First-principles data

Q: What does PBE+D3 give for Hg3STe2 in P3m1 (+0.75% uniaxial strain along [0001])?
A: The cell volume per atom is 32.4 Å3/atom.

In the lab, Si (Fd-3m) shows a volume of 20.02 Å³/atom (diffraction).
Task: estimate the PBE result for Si in Pm-3m.
Answer: cell volume per atom 16.3 Å3/atom

Task: estimate the SevenNet-l3i5 (machine-learned potential) result for Sc2InAlO6 in P-6m2.
Answer: cell volume per atom 12.0 Å3/atom

Task: estimate the PBEsol result for SnGe in R-3m (+2% biaxial strain in the (0001) plane).
Answer: cell volume per atom 29.6 Å3/atom

Q: What does PET-MAD-S 1.6+D3(BJ) (machine-learned potential) give for W2Se3Te in Imm2 (-1% biaxial strain in the (010) plane)?
A: The cell volume per atom is 21.7 Å3/atom.

Q: What does PBE give for In3GaAs2Sb2 in R3m?
A: The cell volume per atom is 31.4 Å3/atom.

Q: What does r2SCAN+D3(BJ) give for Al3B5N8 in P3m1?
A: The cell volume per atom is 10.1 Å3/atom.

Task: estimate the PBEsol result for TiWAl6 in C2/m (-1.5% uniaxial strain along [010]).
Answer: cell volume per atom 15.0 Å3/atom

Task: estimate the PBE+D3 result for CdZn2O3 in Cm (-1.5% uniaxial strain along [100]).
Answer: cell volume per atom 13.5 Å3/atom

Task: estimate the PBE result for Y2AsTe2S in P-3m1.
Answer: cell volume per atom 25.6 Å3/atom

When unstrained SiC (R3m) is measured, the volume is 10.35 Å³/atom (diffraction).
Q: What does PBEsol give for 4H-carborundum (-1.6% biaxial strain in the (11-20) plane)?
A: The cell volume per atom is 10.1 Å3/atom.

Task: estimate the PET-OMAD-S+D3(BJ) (machine-learned potential) result for SnC7 in P-43m.
Answer: cell volume per atom 7.9 Å3/atom

Q: What does PBEsol give for BAl3As4 in P-43m?
A: The cell volume per atom is 20.4 Å3/atom.

Task: estimate the PBE+U result for Sr2LuNi3O8 in P4/mmm.
Answer: cell volume per atom 11.9 Å3/atom

Task: estimate the LDA result for CoNi3GeSi3 in Pm (+1% biaxial strain in the (010) plane).
Answer: cell volume per atom 11.7 Å3/atom

Task: estimate the LDA result for Hg5Se2Te3 in C2.
Answer: cell volume per atom 30.2 Å3/atom

Q: What does LDA give for Ag2CuSn in Pm?
A: The cell volume per atom is 16.5 Å3/atom.

As measured, NiSi (Pnma) has a volume of 12.10 Å³/atom (diffraction).
Q: What does PET-OMat-S (machine-learned potential) give for MnP-type NiSi in Pnma?
A: The cell volume per atom is 12.1 Å3/atom.

Task: estimate the r²SCAN result for Li3Ag in Fm-3m (+1.6% biaxial strain in the (001) plane).
Answer: cell volume per atom 16.9 Å3/atom

Measurements on unstrained TiFeO3 (R-3) find a volume of 10.53 Å³/atom (diffraction).
Task: estimate the MACE-MPA-0 (machine-learned potential) result for lithium niobate-type TiFeO3 (+0.5% biaxial strain in the (0001) plane).
Answer: cell volume per atom 11.1 Å3/atom

Q: What does PET-OMAD-S (machine-learned potential) give for KLaZr2O6 in P4/mmm (at 5 GPa)?
A: The cell volume per atom is 13.7 Å3/atom.

Experimentally, ZrVF6 (Fm-3m) has a volume of 16.74 Å³/atom (diffraction).
Task: estimate the PBEsol result for ZrVF6 in I4/mmm.
Answer: cell volume per atom 16.5 Å3/atom

Task: estimate the PBEsol result for ZnSnPAs in I2_12_12_1 (+1.5% uniaxial strain along [001]).
Answer: cell volume per atom 23.7 Å3/atom

Task: estimate the Stillinger-Weber (force field) result for Zn2SSe in P3m1 (-3.6% biaxial strain in the (0001) plane).
Answer: cell volume per atom 20.5 Å3/atom

Q: What does PET-OMat-S (machine-learned potential) give for MgNb3 in Pm-3n?
A: The cell volume per atom is 18.7 Å3/atom.

Task: estimate the MACE-MPA-0 (machine-learned potential) result for TaW2N3 in Amm2 (+1.5% biaxial strain in the (100) plane).
Answer: cell volume per atom 10.4 Å3/atom

Task: estimate the PBE result for Al2SnO5 in P-1 (-0.8% biaxial strain in the (001) plane).
Answer: cell volume per atom 10.9 Å3/atom

Q: What does PBE+D3(BJ) give for Sb4STe5 in Pm (+3% uniaxial strain along [001])?
A: The cell volume per atom is 30.8 Å3/atom.

Task: estimate the PBE result for B27 titanium monosilicide (at 2 GPa).
Answer: cell volume per atom 14.7 Å3/atom

Q: What does MACE-MPA-0 (machine-learned potential) give for CeMo2CSi2 in P4/mmm (+1% biaxial strain in the (110) plane)?
A: The cell volume per atom is 16.4 Å3/atom.

Task: estimate the LAK result for TiSiC2 in P6_3mc (+3% uniaxial strain along [0001]).
Answer: cell volume per atom 12.2 Å3/atom

Task: estimate the PW91 result for Li2TiWO6 in R3 (at 6 GPa).
Answer: cell volume per atom 10.2 Å3/atom